{"compound": "Cs3Fe2O4", "space_group": "Cmcm, No. 63", "method": "PBE+U", "net spin moment [μB per atom]": 0.78}
{"compound": "CoFe", "space_group": "Cmm2, No. 35", "system": "+1.5% biaxial strain in the (010) plane", "lab value": "unstrained CoFe (Pm-3m): saturation moment per atom = 2.42 μB (ordered alloy)", "method": "PBEsol", "net spin moment [μB per atom]": 2.12}
{"compound": "Ba3Fe2Ge4O14", "space_group": "C2, No. 5", "method": "r²SCAN", "net spin moment [μB per atom]": 0.00}
{"compound": "MnNiP", "space_group": "P-62m, No. 189", "system": "+1.6% biaxial strain in the (0001) plane", "method": "r²SCAN", "net spin moment [μB per atom]": 1.09}
{"compound": "Ni2MnGa", "space_group": "Fm-3m, No. 225", "lab value": "saturation moment per atom = 1.04 μB", "method": "WC", "net spin moment [μB per atom]": 1.02}
{"compound": "NaScMn2O4", "space_group": "P4/nmm", "method": "r²SCAN", "net spin moment [μB per atom]": 0.00}
{"compound": "RuNbO4", "space_group": "Cmmm, No. 65", "system": "at 15 GPa", "method": "PBE", "net spin moment [μB per atom]": 0.01}
{"compound": "Na3V2FeO6", "space_group": "C2/m, No. 12", "method": "r²SCAN", "net spin moment [μB per atom]": 0.00}
{"compound": "Cr3V2Si3", "space_group": "Ibam, No. 72", "method": "PBE", "net spin moment [μB per atom]": 0.00}
{"compound": "RhCu", "space_group": "P-6m2", "method": "PBE", "net spin moment [μB per atom]": 0.15}
{"compound": "FeMgO2", "space_group": "C2/m", "method": "LDA", "remark": "not the ground state", "net spin moment [μB per atom]": 0.00}
{"compound": "HfTi2VO8", "space_group": "P-4m2, No. 115", "system": "+1.2% biaxial strain in the (001) plane", "method": "PBEsol", "net spin moment [μB per atom]": 0.07}
{"compound": "SrCaPbFeO6", "space_group": "F-43m, No. 216", "method": "PBEsol", "net spin moment [μB per atom]": 0.35}
{"compound": "W2MoReS8", "space_group": "P-6m2, No. 187", "system": "+1.5% shear strain between [1-100] and [0001]", "method": "PBE+D3(BJ)", "net spin moment [μB per atom]": 0.03}
{"compound": "TiCoPtAl", "space_group": "Pmmm", "system": "-2.4% biaxial strain in the (001) plane", "method": "PBEsol", "net spin moment [μB per atom]": 0.21}
{"compound": "Fe2CoPtNi8", "space_group": "Amm2, No. 38", "method": "PBEsol", "net spin moment [μB per atom]": 1.02}
{"compound": "MnPt3", "space_group": "Pm-3m", "system": "on the lattice of MnNi3", "lab value": "unstrained MnPt3 (Cu3Au type, Pm-3m): saturation moment per atom = 1.03 μB (77 K)", "method": "PBE", "net spin moment [μB per atom]": 0.96}
{"compound": "NiFe", "space_group": "P4mm, No. 99", "system": "-1% biaxial strain in the (001) plane", "lab value": "unstrained Fe0.5Ni0.5 (alloy, Fm-3m): saturation moment per atom = 1.65 μB (magnetisation)", "method": "PBE", "net spin moment [μB per atom]": 1.58}
{"compound": "CuCl2", "system": "two-dimensional crystal, -3% uniaxial strain in its plane, at right angles to a shortest lattice vector", "method": "WC", "remark": "doubtful", "net spin moment [μB per atom]": 0.04}
{"compound": "MnFe2Ni3", "space_group": "P2/m, No. 10", "system": "-1.5% biaxial strain in the (001) plane", "method": "PBEsol", "net spin moment [μB per atom]": 1.37}
{"compound": "Ba2Mn3F10", "space_group": "C2/m, No. 12", "method": "PBE+U", "net spin moment [μB per atom]": 0.00}
{"compound": "NiPt", "space_group": "P-6m2", "lab value": "Ni0.5Pt0.5 (alloy, Fm-3m): saturation moment per atom = 0.22 μB (average moment per atom)", "method": "r²SCAN", "net spin moment [μB per atom]": 0.59}
{"compound": "Y3Mn2Sn2", "space_group": "Pbcm", "method": "PBE", "net spin moment [μB per atom]": 0.71}
{"compound": "Fe3CoB4", "space_group": "Pm", "method": "PBE", "net spin moment [μB per atom]": 0.43}
{"compound": "Li2ZnV3O8", "space_group": "P31c, No. 159", "method": "PBE+U", "net spin moment [μB per atom]": 0.21}
{"compound": "Li3Fe4NbO8", "space_group": "C2/m, No. 12", "method": "PBE+U", "net spin moment [μB per atom]": 0.00}
{"compound": "Ag2PtV3O8", "space_group": "Cmc21, No. 36", "method": "PBE+U", "net spin moment [μB per atom]": 0.36}
{"compound": "Sb2RuFeO6", "space_group": "Pmm2", "method": "PBE", "remark": "doubtful", "net spin moment [μB per atom]": 0.30}
{"compound": "SrYCoO4", "space_group": "Cmcm, No. 63", "system": "Amm2 order with 78% unlike pairs", "method": "LDA", "net spin moment [μB per atom]": 0.13}
{"compound": "PdNiAg2", "space_group": "Pmmm, No. 47", "system": "+0.8% biaxial strain in the (010) plane", "method": "RPBE", "net spin moment [μB per atom]": 0.12}
{"compound": "MnFe2Pd", "space_group": "Pmmm, No. 47", "system": "on the lattice of MnFe2Ni", "method": "LDA (VWN)", "net spin moment [μB per atom]": 0.00}
{"compound": "VCl3", "system": "two-dimensional crystal, on the lattice of CrCl3", "method": "PBE", "net spin moment [μB per atom]": 0.50}